cubic CsPbBr3 (space group Pm-3m), +3% uniaxial strain along [110], other dimensions held
functional: DFT-PBEsol
computed bandgap energy: 1.5 eV

Ba2ZrSnO6 (space group P4/mmm), +1% uniaxial strain along [100]
functional: DFT-PBEsol
computed bandgap energy: 2.3 eV
expt.: unstrained BaZr0.5Sn0.5O3 (alloy, Pm-3m): band gap = 4.2 eV (UV-vis diffuse reflectance at room temperature)

MoRe3S4Te4 (space group R3m, #160), (0001) biaxial strain, ε = +1.5%
functional: LDA+SOC
computed bandgap energy: 0.0 eV

Cd2MgO3 (space group P-3m1, #164), +2% (0001) biaxial strain, out-of-plane dimension fixed
functional: revPBE
computed bandgap energy: 0.5 eV

ordered Ge0.75Si0.25 (space group P-6m2, #187), -1.5% uniaxial strain parallel to [0001]
functional: DFT-PBEsol
remark: doubtful: the gap is so narrow that the bands may be crossed or inverted
computed bandgap energy: 0.1 eV

LiNaO6V2 (space group C2/c, #15), +2% (001) biaxial strain, out-of-plane dimension fixed
functional: DFT-PBE
computed bandgap energy: 3.1 eV

HfO6Pb2Zr (space group P4/mmm, #123)
functional: DFT-PBE
computed bandgap energy: 2.4 eV

zinc-blende ZnS, at 1.5 gigapascals
functional: DFT-PBEsol
computed bandgap energy: 2.2 eV
expt.: ZnS (zinc blende, F-43m) at ambient pressure: band gap = 3.7 eV

SnSi2C3 (space group P63mc)
functional: DFT-PBEsol
computed bandgap energy: 0.9 eV

AgAlLi4Pd2 (space group R-3m, #166)
functional: DFT-PBEsol
computed bandgap energy: 0.0 eV

O6Pb2SnZr (space group Fm-3m, #225)
functional: r²SCAN+rVV10
computed bandgap energy: 3.0 eV

As2PdS6 (space group C2/m, #12)
functional: DFT (LDA)
computed bandgap energy: 0.0 eV

ordered GaTe0.5Se0.5 (space group P3m1, #156), (0001) biaxial strain, ε = -1.2%
functional: PBE+D3(BJ)
computed bandgap energy: 0.4 eV
expt.: GaTe0.5Se0.5 (alloy, monoclinic, C2/m): band gap = 1.8 eV (nanostructure, photoluminescence)

NbRu2 (space group P6422, #181), at 4.5 gigapascals
functional: revTPSS
computed bandgap energy: 0.0 eV

Sn3Pb3Si2 (space group P3m1), +1% uniaxial strain along [1-100]
functional: DFT-HSE06
remark: doubtful: the step to a band edge, which was taken from another method's bands, may not hold here
computed bandgap energy: 0.0 eV

GeSiVZr (space group Pmm2, #25), constrained to the ZrTiSiGe lattice
functional: DFT (LDA)
computed bandgap energy: 0.0 eV